{"formula": "AgAuZnSiS4", "sg": "I-4", "xc": "B1WC", "computed smallest direct gap [eV]": 1.879}
{"formula": "HfTi3CN2", "sg": "P1", "case": "-2.4% uniaxial strain along [100]", "xc": "MACE-MPA-0 (machine-learned potential)", "energy relative to the unstrained cell [meV/atom]": 5.769, "uniaxial stress, positive in tension [GPa]": -6.611}
{"formula": "ordered K2Cd0.5Zn0.5Sn", "sg": "C2/m", "case": "C2/m order with 33% unlike pairs", "xc": "r²SCAN", "energy of formation [eV/atom]": -0.27}
{"formula": "Fe6Pt5Ni", "sg": "Immm", "xc": "EAM (force field)", "remark": "without LO-TO splitting", "top optical phonon [cm-1]": 246}
{"formula": "Ta5Al", "sg": "Cmmm", "xc": "r²SCAN", "energy of formation [eV/atom]": -0.08}
{"formula": "LaRuIrAsP", "sg": "C222", "xc": "PBEsol", "energy of formation [eV/atom]": -0.90}
{"formula": "Na2SiAsP", "sg": "Ima2", "xc": "HSE12s", "computed smallest direct gap [eV]": 1.779}
{"formula": "C10H8N6", "sg": "P21", "case": "at 1.5 GPa", "xc": "r2SCAN+D3(BJ)", "volume [Å³/atom]": 9.3, "experiment": "C10H8N6 (P21) at ambient pressure: volume = 9.85 Å³/atom (296 K, diffraction)"}
{"formula": "LiYbSn", "sg": "P-6m2", "xc": "r²SCAN", "volume [Å³/atom]": 24.0}
{"formula": "GeSi5", "sg": "P-3m1", "case": "+2% uniaxial strain along [0001]", "xc": "GW (G0W0 from PBEsol)", "computed smallest direct gap [eV]": 1.748}
{"formula": "Zr2FeIn3", "sg": "P63/mmc", "xc": "HSE06", "remark": "not the ground state", "net moment [μB/atom]": 0.66}
{"formula": "stannous oxide", "sg": "Pca21", "case": "-1.5% uniaxial strain along [100]", "xc": "r2SCAN+rVV10", "lattice constant a [Å]": 5.259, "lattice constant b [Å]": 5.624, "lattice constant c [Å]": 5.069, "density [g/cm³]": 5.968, "mean distance to the nearest neighbour [Å]": 2.109, "shortest distance from O to its first shell of neighbours [Å]": 2.109, "experiment": "unstrained SnO (P4/nmm): density = 6.45 g/cm³ (given as specific gravity)"}
{"formula": "ordered Cd0.25Hg0.25Zn0.5S", "sg": "Pm", "case": "on the lattice of CdHgZn2Se4", "xc": "Stillinger-Weber (force field)", "bulk modulus [GPa]": 53}
{"formula": "tin ditelluride", "sg": "Pa-3", "xc": "r²SCAN", "lattice constant a [Å]": 7.601, "density [g/cm³]": 5.656, "mean distance to the nearest neighbour [Å]": 2.919, "shortest distance from Sn to its first shell of neighbours [Å]": 3.206, "longest distance from Sn to its first shell of neighbours [Å]": 3.206}
{"formula": "Pb4SnSTe4", "sg": "I4/mmm", "case": "-0.8% uniaxial strain along [001]", "xc": "r²SCAN", "volume [Å³/atom]": 32.8}
{"formula": "MgSi2", "sg": "P42/mnm", "xc": "r2SCAN+rVV10", "density [g/cm³]": 1.838, "mean distance to the nearest neighbour [Å]": 2.286, "lattice constant a [Å]": 5.162, "lattice constant c [Å]": 5.459, "mean distance from the Si site to its first shell of neighbours [Å]": 2.139}
{"formula": "La4Zn2Mg", "sg": "R-3m", "case": "on the lattice of La4Zn2Al", "xc": "r²SCAN", "mean distance to the nearest neighbour [Å]": 3.140, "mean distance from the Mg site to its 14 nearest neighbours [Å]": 3.443}
{"formula": "NaMnAsO4", "sg": "I-4", "xc": "HSE06", "mean electron mass [m_e]": 0.45}
{"formula": "Zr2VSi2", "sg": "P4/mbm", "xc": "PET-OMAD-S (machine-learned potential)", "shear modulus (Hill average) [GPa]": 80.01, "Young's modulus (Hill average) [GPa]": 202.5, "elastic constant C11 [GPa]": 217.8, "elastic constant C12 [GPa]": 123.7, "elastic constant C13 [GPa]": 100.0, "elastic constant C33 [GPa]": 213.1}
{"formula": "K2CP2", "sg": "I4/mmm", "xc": "PBEsol", "energy of formation [eV/atom]": 0.00}
{"formula": "tantalum mononitride", "sg": "P63/mmc", "xc": "PET-OMAD-S (machine-learned potential)", "volume [Å³/atom]": 10.4, "experiment": "volume = 9.89 Å³/atom (diffraction)"}
{"formula": "Hf2ZrSiC4", "sg": "P3m1", "case": "P3m1 order with 30% unlike pairs", "xc": "HSE06", "density [g/cm³]": 7.461, "mean distance to the nearest neighbour [Å]": 2.052, "lattice constant a [Å]": 3.505, "lattice constant c [Å]": 21.94}
{"formula": "Mn3CuAl4", "sg": "Pmmm", "case": "+1.2% biaxial strain in the (001) plane", "xc": "PBEsol", "lattice constant a [Å]": 2.884, "lattice constant b [Å]": 4.226, "lattice constant c [Å]": 8.311, "density [g/cm³]": 5.514, "mean distance to the nearest neighbour [Å]": 2.523, "shortest distance from Cu to its first shell of neighbours [Å]": 2.550}
{"formula": "KUCuS3", "sg": "Cmcm", "case": "+1.5% uniaxial strain along [001]", "xc": "r²SCAN", "net moment [μB/atom]": 0.33}
{"formula": "Ti5C4", "sg": "I4/m", "xc": "r²SCAN", "energy of formation [eV/atom]": -1.00}
{"formula": "Ag2CoSiTe4", "sg": "I-42m", "xc": "r2SCAN-L", "density of states within about 0.2 eV of the Fermi level [states/eV per atom]": 0.310, "spin polarisation near the Fermi level [%]": -75.12, "largest spin moment on one atom [μB]": 2.173}
{"formula": "Zr5Cu3", "sg": "P4/mmm", "xc": "EAM (force field)", "elastic constant C44 [GPa]": 63.40, "Poisson's ratio (Hill average)": 0.279, "longitudinal speed of sound in a polycrystal [km/s]": 4.819, "transverse speed of sound in a polycrystal [km/s]": 2.668, "elastic Debye temperature [K]": 331.4}
{"formula": "Ta5Ga6", "sg": "Cmmm", "case": "at 20 GPa", "xc": "N12", "density of states within about 0.4 eV of the Fermi level [states/eV per atom]": 0.409}
{"formula": "IrAgCu2Al4", "sg": "P3m1", "case": "-0.8% uniaxial strain along [0001]", "xc": "optB88-vdW", "density of states within about 0.2 eV of the Fermi level [states/eV per atom]": 0.230}
{"formula": "C10H4N2S2", "sg": "P21/c", "case": "+1% biaxial strain in the (010) plane", "xc": "HSE06+D3(BJ)", "computed smallest direct gap [eV]": 2.730, "hole mass (harmonic mean over directions) [m_e]": 2.714, "energy relative to the unstrained cell [meV/atom]": 0.135, "mean in-plane stress, positive in tension [GPa]": 0.135}
{"formula": "LuBiO2", "sg": "R-3m", "case": "+1.5% uniaxial strain along [0001]", "xc": "r²SCAN", "density of states within about 0.2 eV of the Fermi level [states/eV per atom]": 0.116, "energy relative to the unstrained cell [meV/atom]": 2.845, "uniaxial stress, positive in tension [GPa]": 3.623}
{"formula": "ordered Al0.75Ga0.25O", "sg": "C2", "case": "+1% biaxial strain in the (001) plane", "xc": "HSE06", "onset of strong absorption (10 per μm) [eV]": 3.759, "reflectance at 589 nm [%]": 11.02, "refractive index at 589 nm": 1.994, "extinction coefficient at 589 nm": 0.000, "refractive index at 193 nm": 1.780, "extinction coefficient at 193 nm": 0.643}